First-principles data

| Crystal | Symmetry | Theory | Volume [A^3/atom] | observed |
|---|---|---|---|---|
| Al2YLi | Fm-3m, no. 225 | DFT (r2SCAN) | 20.2 | - |
| Y2Mg4Cd2Te | I4/mmm | DFT (r2SCAN) | 24.2 | - |
| Li2MgSiPo4 | I-4 | DFT (r2SCAN) | 33.9 | - |
| TaLi2N2 | P-3m1, no. 164 | r2SCAN+rVV10 | 9.2 | - |
| Li2GeSe3 | Cmc21, no. 36 | hybrid DFT (HSE06) | 23.9 | - |
| AlLu3N | Pm-3m, no. 221 | DFT (r2SCAN) | 19.6 | - |
| Y2AlSi2 | Immm | DFT (r2SCAN) | 20.4 | volume = 20.17 Å³/atom (diffraction) |
| IrY4I5 | C2/m, no. 12 | r2SCAN+rVV10 | 33.9 | - |
| SrH2 | Fm-3m, no. 225 | r2SCAN+rVV10 | 16.6 | SrH2 (Pnma): volume = 14.93 Å³/atom (293 K, diffraction) |
| Ca2C3 | C2/m | DFT (r2SCAN) | 14.6 | - |
| TaHg2OF5 | Amm2, no. 38 | r2SCAN+D4 | 18.6 | - |
| NbTiInO6 | P42, no. 77 | DFT (r2SCAN) | 11.7 | - |
| CdSiAs2 | P-4m2, no. 115 | r2SCAN+rVV10 | 23.7 | - |
| AgLiI2 | P-4m2, no. 115 | r2SCAN+rVV10 | 33.3 | - |
| SnMg5Sb2 | R-3m, no. 166 | r2SCAN+rVV10 | 25.8 | - |
| Ba2PtBi4 | Amm2 | DFT (r2SCAN) | 34.1 | - |
| CoLi2As | P4/nmm, no. 129 | DFT (r2SCAN) | 12.5 | - |
| TiRb2O3 | P21/m, no. 11 | DFT (r2SCAN) | 18.1 | - |
| CeTiO4 | P4/nbm | r2SCAN+rVV10 | 12.0 | - |
| RbGeS2 | C2/m, no. 12 | r2SCAN+rVV10 | 29.5 | - |
| InZn2AgS4 | Pmn21, no. 31 | DFT (r2SCAN) | 21.9 | - |
| TeSeO4 | P21 | HSE06+D3 | 14.0 | TeSeO4 (P1): volume = 15.14 Å³/atom (diffraction) |
| KTl(SeH)2 | I4/m | DFT (r2SCAN) | 23.3 | - |
| Al2CaAs2 | R-3m, no. 166 | r2SCAN+rVV10 | 23.1 | - |